DFT results

| formula | space group | system | method | remark | result | measured |
|---|---|---|---|---|---|---|
| Hf2TiSiC4 | P3m1 | Ta substituting for Ti, 1 in 4 | r2SCAN+D3(BJ) | - | substitutional energy 0.42 eV | - |
| Cs<sub>2</sub>SrSn<sub>2</sub>Se<sub>4</sub> | C2/m | (010) surface, film 8.5 angstroms in thickness | PBEsol+D3 | doubtful: the cells may differ in a second way, such as a distortion that only some of them made, so their differences needn't come from the stated change | valence band maximum below the vacuum level 4.12 eV | - |
| Nb<sub>2</sub>W | I4/mmm | (001) surface, film 9.7 angstroms in thickness | DFT (r2SCAN) | - | average DOS within approximately ±0.2 eV of the Fermi level 1.197 states/eV per atom | - |
| AgCuF<sub>6</sub> | R-3 | - | DFT (r2SCAN) | - | elastic-constant Debye temperature T<sub>D</sub> 350.3 K | - |
| monoclinic BaCO<sub>3</sub> | P2<sub>1</sub>/m | neutral Cu<sub>i</sub> center, 40-atom simulation cell | r2SCAN+rVV10 | - | calculated largest eigenvalue gap in the neighborhood of the Fermi level 1.844 eV; calculated HOMO-LUMO gap 0.728 eV | - |
| ordered Sc<sub>0.5</sub>Al<sub>0.5</sub>N | P4/nmm | (001) surface, film 8.4 angstroms in thickness | r2SCAN+rVV10 | - | valence band maximum below the vacuum level 3.21 eV | - |
| CsCdCl<sub>2</sub>Br | P4/mmm | I<sub>Cl</sub> center, sublattice concentration 1/12 | DFT (PBEsol) | - | length of lattice vector a 5.272 Å; cell length c 5.477 Å; ⟨d<sub>NN</sub>⟩ (dopant site, 2-fold coordination) 2.851 Å; relative variation of the volume per atom 2.374 % | - |
| HfMoGa<sub>6</sub> | P4/mmm | - | WC | - | average DOS within approximately ±0.4 eV of the Fermi level 0.421 states/eV per atom | - |
| ordered SnSe<sub>1.5</sub>Te<sub>0.5</sub> | Pm | Sb<sub>Sn</sub> center (next to 5 Se and 1 Te), sublattice concentration 1/8 | r2SCAN+rVV10 | - | substitutional energy 0.74 eV | - |
| VFe<sub>2</sub>Pt<sub>3</sub> | - | (110)-oriented film, t<sub>film</sub> ≈ 8 Å, surface ∥ parent {110}_tet, Mn replacing the outermost Fe | DFT (PBEsol) | doubtful | workfunction 4.78 eV | - |
| CoNi<sub>3</sub>Cu<sub>2</sub> | P4mm | - | DFT (PBEsol) | - | average DOS within approximately ±0.2 eV of the Fermi level 1.158 states/eV per atom; spin polarisation of the electronic states near the Fermi level -65.08 %; Voigt–Reuss–Hill shear modulus 89.51 GPa; VRH Young's modulus 234.8 GPa; c<sub>11</sub> 360.4 GPa; c<sub>12</sub> 91.26 GPa | - |
| ordered Hf<sub>0.75</sub>Ti<sub>0.25</sub>P | P3m1 | (11-20) surface, film 7.2 angstroms in thickness | DFT (r2SCAN) | - | surface energy σ 1.79 J/m2 | - |
| ZnCdHg<sub>2</sub>S<sub>3</sub>Se | Pm | - | mBEEF | doubtful | hole eff. mass (directional harmonic avg.) 0.225 m0 | - |
| Ti<sub>3</sub>Al<sub>7</sub> | P-1 | In<sub>Al</sub> center (site 3 of 4), sublattice concentration 1/21 | OFR2 | - | average DOS within approximately ±0.4 eV of the Fermi level 0.466 states/eV per atom | - |
| Hf<sub>2</sub>V<sub>3</sub>Rh | R-3m | Sc<sub>Hf</sub> center, sublattice concentration 1/8 | r2SCAN+SOC | doubtful: the average over energy may be far from the value at the Fermi level itself, and can even change the other way | average DOS within approximately ±0.4 eV of the Fermi level 0.882 states/eV per atom | - |
| ZrSe<sub>2</sub> | P4/nmm | - | hybrid DFT (HSE06) | - | calculated largest eigenvalue gap in the neighborhood of the Fermi level 0.835 eV; calculated HOMO-LUMO gap 0.835 eV | ZrSe2 (P-3m1): band gap = 1.18 eV |